First-principles data

compound; space group; case; method; remark; result; experiment
Ag1 Ga2 Ge1; P4/mmm, tetragonal; -; DFT (LDA); -; density of states N(E) averaged over approximately E_F ± 0.2 eV 0.361 states/eV per atom; -
Sn2SSe3; Pmn21; -; rVV10; -; heat of formation -0.34 eV atom⁻¹; -
Mo1 Ni1 Ru2; P-6m2, hexagonal; pressure: 1.5 GPa; DFT-r2SCAN; -; "phonon contribution to the basal-plane electrical resistivity at 300 K 25.87 μΩ-cm; e-ph resistivity at 300 K (I ∥ c) 35.49 μΩ-cm; electron-phonon coupling strength λ 0.868; electronic MFP λ_e (T = 300 K) 2.364 nm"; -
Ge3 N8 Si3; R-3m, rhombohedral; -; MACE-MPA-0 (machine-learned potential); -; volume per atom 9.2 Å³/atom; -
B1 K1 Li2 N2; I4/mmm, tetragonal; -; RPA@r2SCAN; -; heat of formation -0.82 eV atom⁻¹; -
Ag1 In2 P1 Se2; I-4m2, tetragonal; under biaxial strain of +1% in the (001) plane; PET-MAD-S 1.6 (machine-learned potential); without LO-TO splitting; highest optical phonon frequency at Γ 306 cm-1; -
Al4 N1 P3; R3m, rhombohedral; -; DFT-PBEsol; without LO-TO splitting; highest optical phonon frequency at Γ 679 cm-1; -
As4 Ga1 In3; P2/m, monoclinic; -; DFT-PBEsol; -; heat of formation 0.00 eV atom⁻¹; -
h-magnesium monoxide; P63/mmc, hexagonal; under biaxial strain of +1.5% in the (11-20) plane; DFT-HSE06; -; calculated energy band gap 4.94 eV; unstrained MgO (Fm-3m): band gap 7.7 eV (direct, optical)
Cs1 N2 P1; Fd-3m, cubic; -; MACE-MPA-0 (machine-learned potential); without LO-TO splitting; highest optical phonon frequency at Γ 1009 cm-1; -
Hf1 Lu4 N6 Zr1; C2/m, monoclinic; -; SOGGA11; -; density of states N(E) averaged over approximately E_F ± 0.4 eV 0.173 states/eV per atom; -
Ag1 Al1 Se1 Te1; I212121, orthorhombic; -; DFT-r2SCAN; -; "directionally averaged hole effective mass (harmonic mean) 0.488 m_e; VRH shear modulus G 17.13 GPa; E_VRH 46.20 GPa; ν (Hill average) 0.348; longitudinal sound velocity v_l (polycrystalline) 3.781 km s⁻¹"; -
BaNbP2O8; C2/m; +1.5% uniaxial strain along [100]; DFT-PBEsol; -; "elastic strain energy 0.629 meV atom⁻¹; uniaxial stress (tension positive) 0.720 GPa"; -
zinc blende cadmium monoxide; -; pressure: 12 GPa; DFT-PBEsol; -; volume per atom 14.9 Å³/atom; CdO (Fm-3m) at ambient pressure: volume 12.94 Å³/atom (diffraction)
Rb1 Rh1 S2; R-3m, rhombohedral; -; DFT-PBEsol; doubtful; static dielectric constant 12.6; -
D03 Fe3Ga; Fm-3m, cubic; -; DFT-HSE06; "doubtful; without LO-TO splitting"; highest optical phonon frequency at Γ 254 cm-1; -